According to r2SCAN, Zr2Nb2Ge3 in C2/m (ε_biax = +2.25% in the (001) plane) has a lattice parameter along the a axis of 10.90 Å, a length of lattice vector b of 3.761 Å, a lattice parameter c of 7.091 Å, a crystal density of 7.297 g cm⁻³, a mean NN distance of 2.699 Å and a minimum distance from Ge to its nearest neighbors of 2.642 Å.

According to r2SCAN, CoCu in P-3m1 (pressure: 10 GPa) has a lattice parameter along the a axis of 2.457 Å, a lattice parameter c of 12.16 Å, a crystal density of 9.598 g cm⁻³, a mean NN distance of 2.442 Å and a minimum nearest-neighbour distance for Cu of 2.457 Å.

According to r2SCAN, IrB (iridium monoboride) in Cmcm has a lattice parameter along the a axis of 3.990 Å, a length of lattice vector b of 5.853 Å, a lattice parameter c of 3.935 Å, a crystal density of 14.68 g cm⁻³, a mean NN distance of 2.102 Å and a minimum distance from B to its nearest neighbors of 2.102 Å.

At the r2SCAN level, NbPd2 in Immm (+3% uniaxial strain parallel to [100]) shows a lattice parameter along the a axis of 2.916 Å, a length of lattice vector b of 3.839 Å, a lattice parameter c of 8.425 Å, a crystal density of 10.76 g cm⁻³, a mean NN distance of 2.786 Å and a minimum distance from Pd to its nearest neighbors of 2.786 Å.

At the r2SCAN level, NiAs-type IrSn in P63/mmc (at 6 GPa) shows a lattice parameter along the a axis of 3.943 Å, a lattice parameter c of 5.603 Å, a crystal density of 13.69 g cm⁻³, a mean NN distance of 2.673 Å, a minimum distance from Sn to its nearest neighbors of 2.673 Å and a longest Sn bond length in the first coordination shell of 2.673 Å. Experiment gives IrSn (NiAs type, P63/mmc) at ambient pressure a = 3.988, c = 5.567 Å.

According to HSE06+D3, CS2 (carbon disulphide) in Cmce (pressure: 2 GPa) has a lattice parameter along the a axis of 5.956 Å, a length of lattice vector b of 5.166 Å, a lattice parameter c of 8.926 Å, a crystal density of 1.841 g cm⁻³, a mean NN distance of 1.540 Å and a minimum distance from C to its nearest neighbors of 1.540 Å. Experimentally, CS2 (Cmce) has a = 6.344, b = 5.524, c = 8.997 Å (single crystal, 143 K, single-crystal X-ray diffraction, on the paper's own axes). Experimentally, CS2 (Cmce) at ambient pressure has a density of 1.554 g/cm³.

According to r2SCAN, CaNiPt3S5O3 in Cm (remark: not the ground state) has a lattice parameter along the a axis of 11.44 Å, a length of lattice vector b of 6.707 Å, a lattice parameter c of 7.900 Å, a crystal density of 6.072 g cm⁻³, a mean NN distance of 2.188 Å and a conventional unit cell angle β of 126.3 deg.

At the PBEsol level, LaCuSO in R3m shows a lattice parameter along the a axis of 4.014 Å, a lattice parameter c of 18.95 Å, a crystal density of 4.719 g cm⁻³ and a mean NN distance of 2.038 Å. Experimentally, LaCuSO (P4/nmm) has a density of 6.14 g/cm³ (measured density).

At the HSE06+D3 level, C22H17N in C2 (pressure: 3 GPa) shows a lattice parameter along the a axis of 10.47 Å, a length of lattice vector b of 11.19 Å, a lattice parameter c of 5.640 Å, a crystal density of 1.489 g cm⁻³, a mean NN distance of 1.124 Å and a minimum distance from H to its nearest neighbors of 1.075 Å.

At the r2SCAN level, MnPd4 in P-1 (+0.5% uniaxial strain along [010]) shows a lattice parameter along the a axis of 3.932 Å, a length of lattice vector b of 4.800 Å, a lattice parameter c of 4.774 Å, a crystal density of 10.66 g cm⁻³, a mean NN distance of 2.752 Å and a minimum distance from Pd to its nearest neighbors of 2.752 Å.

According to r²SCAN+D3(BJ), C10H6Cl2N2O4 in P-1 has a lattice parameter along the a axis of 4.725 Å, a length of lattice vector b of 5.849 Å, a lattice parameter c of 10.45 Å, a crystal density of 1.740 g cm⁻³, a mean NN distance of 1.213 Å and a minimum distance from Cl to its nearest neighbors of 1.722 Å. In experiments on C10H6Cl2N2O4 (P-1), a = 4.782, b = 5.826, c = 10.702 Å (single crystal, 150 K, single-crystal X-ray diffraction, on the paper's own axes).

At the r2SCAN level, Au2SnSb in P4/mmm (+1.6% uniaxial strain parallel to [110]) shows a lattice parameter along the a axis of 4.057 Å, a lattice parameter c of 5.675 Å, a crystal density of 11.28 g cm⁻³, a mean NN distance of 2.837 Å, a minimum distance from Sn to its nearest neighbors of 2.837 Å and a longest Sn bond length in the first coordination shell of 2.894 Å.

At the r2SCAN level, Tl2GeSe3 in P-1 (ε_biax = -0.75% in the (001) plane) shows a lattice parameter along the a axis of 6.948 Å, a length of lattice vector b of 7.015 Å, a lattice parameter c of 8.859 Å, a crystal density of 6.594 g cm⁻³, a mean NN distance of 2.610 Å and a minimum distance from Ge to its nearest neighbors of 2.317 Å. Measurements on Tl2GeSe3 (P-1) find a = 6.925, b = 6.934, c = 8.771 Å (X-ray diffraction, on the paper's own axes). Measurements on unstrained Tl2GeSe3 (triclinic, P-1) find a density of 6.81 g/cm³ (X-ray density).

According to PBEsol, MoRuIrO6 in P3m1 (ε_biax = -3.6% in the (0001) plane) has a lattice parameter along the a axis of 3.338 Å, a lattice parameter c of 9.082 Å, a crystal density of 9.192 g cm⁻³, a mean NN distance of 2.062 Å, a minimum distance from Mo to its nearest neighbors of 2.032 Å and a longest Mo bond length in the first coordination shell of 2.296 Å.

According to r2SCAN, Ta7W in C2/m has a lattice parameter along the a axis of 9.877 Å, a length of lattice vector b of 4.643 Å, a lattice parameter c of 6.594 Å, a crystal density of 16.92 g cm⁻³, a mean NN distance of 2.802 Å and a conventional unit cell angle β of 109.7 deg.

According to r²SCAN+D3(BJ), NbW3S3Se5 in P3m1 (pressure: 2 GPa) has a lattice parameter along the a axis of 3.263 Å, a lattice parameter c of 24.87 Å, a crystal density of 8.221 g cm⁻³, a mean NN distance of 2.487 Å, a minimum distance from W to its nearest neighbors of 2.415 Å and a longest W bond length in the first coordination shell of 2.527 Å.

According to r2SCAN, Sc4As2SbSe in P2/m (ε_biax = +1.2% in the (001) plane) has a lattice parameter along the a axis of 6.922 Å, a length of lattice vector b of 3.984 Å, a lattice parameter c of 6.812 Å, a crystal density of 4.978 g cm⁻³, a mean NN distance of 2.769 Å and a minimum distance from As to its nearest neighbors of 2.732 Å.

At the r²SCAN+D3(BJ) level, SnPt2S2Se4 in P3m1 (+2.4% uniaxial strain parallel to [1-100]) shows a lattice parameter along the a axis of 3.761 Å, a lattice parameter c of 16.32 Å, a crystal density of 7.494 g cm⁻³, a mean NN distance of 2.526 Å, a minimum distance from Sn to its nearest neighbors of 2.587 Å and a longest Sn bond length in the first coordination shell of 2.700 Å.

According to r2SCAN, WMo3VC5 in Amm2 (-2% uniaxial strain parallel to [001]) has a lattice parameter along the a axis of 2.810 Å, a length of lattice vector b of 2.922 Å, a lattice parameter c of 24.54 Å, a crystal density of 9.604 g cm⁻³, a mean NN distance of 2.163 Å and a minimum distance from W to its nearest neighbors of 2.175 Å.

At the r2SCAN level, PdNi2B in Cmcm (ε_biax = +1% in the (001) plane) shows a lattice parameter along the a axis of 2.995 Å, a length of lattice vector b of 8.403 Å, a lattice parameter c of 6.575 Å, a crystal density of 9.417 g cm⁻³, a mean NN distance of 2.103 Å and a minimum distance from Pd to its nearest neighbors of 2.290 Å.

According to PBEsol, MnFeCoNi in I-4m2 (pressure: 6 GPa) has a lattice parameter along the a axis of 3.430 Å, a lattice parameter c of 6.874 Å, a crystal density of 9.382 g cm⁻³, a mean NN distance of 2.425 Å, a minimum distance from Mn to its nearest neighbors of 2.425 Å and a longest Mn bond length in the first coordination shell of 2.428 Å.

At the r2SCAN level, PtAuAg2 in R-3m shows a lattice parameter along the a axis of 2.841 Å, a lattice parameter c of 28.64 Å, a crystal density of 15.12 g cm⁻³, a mean NN distance of 2.841 Å, a minimum distance from Ag to its nearest neighbors of 2.841 Å and a longest Ag bond length in the first coordination shell of 2.936 Å.

At the r²SCAN+D3(BJ) level, RuO4 in C2/c (-1.5% uniaxial strain along [100]) shows a lattice parameter along the a axis of 9.006 Å, a length of lattice vector b of 4.319 Å, a lattice parameter c of 8.283 Å, a crystal density of 3.799 g cm⁻³, a mean NN distance of 1.688 Å and a minimum distance from Ru to its nearest neighbors of 1.688 Å. In the lab, unstrained RuO4 (monoclinic, C2/c) shows a density of 3.29 g/cm³ (relative density).

According to r2SCAN, Hf2IrGa3 in R-3m has a lattice parameter along the a axis of 5.187 Å, a lattice parameter c of 12.64 Å, a crystal density of 12.82 g cm⁻³ and a mean NN distance of 2.719 Å.

According to HSE06, Al2GeS in I-42d (pressure: 4 GPa) has a lattice parameter along the a axis of 5.466 Å, a lattice parameter c of 11.13 Å, a crystal density of 3.170 g cm⁻³, a mean NN distance of 2.378 Å, a minimum distance from S to its nearest neighbors of 2.375 Å and a longest S bond length in the first coordination shell of 2.375 Å.

At the r2SCAN level, Al2InGa5As7Sb in Pm (+1% uniaxial strain parallel to [001]) shows a lattice parameter along the a axis of 7.073 Å, a length of lattice vector b of 4.080 Å, a lattice parameter c of 13.75 Å, a crystal density of 4.951 g cm⁻³, a mean NN distance of 2.486 Å and a minimum distance from Ga to its nearest neighbors of 2.448 Å.

At the HSE06+D3 level, fcc argon in Fm-3m (remark: doubtful: two programs disagree under rVV10) shows a lattice parameter along the a axis of 5.541 Å and a mean NN distance of 3.918 Å. In the lab, it shows a = 5.345 Å (cubic close packed, 40 K).

According to r2SCAN, Hf4N3 in C2/m (ε_biax = -2% in the (001) plane) has a lattice parameter along the a axis of 10.44 Å, a length of lattice vector b of 3.139 Å, a lattice parameter c of 5.594 Å, a crystal density of 13.91 g cm⁻³, a mean NN distance of 2.215 Å and a minimum distance from N to its nearest neighbors of 2.212 Å.

According to r2SCAN, NbAu in P4/mmm (ε_biax = +1% in the (001) plane) has a lattice parameter along the a axis of 2.909 Å, a lattice parameter c of 4.144 Å, a crystal density of 13.73 g cm⁻³, a mean NN distance of 2.909 Å, a minimum distance from Nb to its nearest neighbors of 2.909 Å and a longest Nb bond length in the first coordination shell of 2.920 Å.

At the HSE06 level, double perovskite strontium aluminum niobate shows a lattice parameter along the a axis of 7.772 Å, a crystal density of 5.533 g cm⁻³ and a mean NN distance of 2.087 Å. When Sr2AlNbO6 (Fm-3m) is measured, a = 7.779 Å (295 K, X-ray powder diffraction).

According to r2SCAN, MgPdAu6 in I4/mmm (ε_biax = -2.4% in the (001) plane) (remark: doubtful: two programs disagree under PBEsol) has a lattice parameter along the a axis of 3.946 Å, a mean NN distance of 2.792 Å, a minimum distance from Pd to its nearest neighbors of 2.790 Å and a longest Pd bond length in the first coordination shell of 2.858 Å.

According to PBEsol, Co3NiCu2 in P4mm has a lattice parameter along the a axis of 2.459 Å, a lattice parameter c of 10.62 Å, a crystal density of 9.379 g cm⁻³, a mean NN distance of 2.432 Å, a minimum distance from Cu to its nearest neighbors of 2.459 Å and a longest Cu bond length in the first coordination shell of 2.536 Å.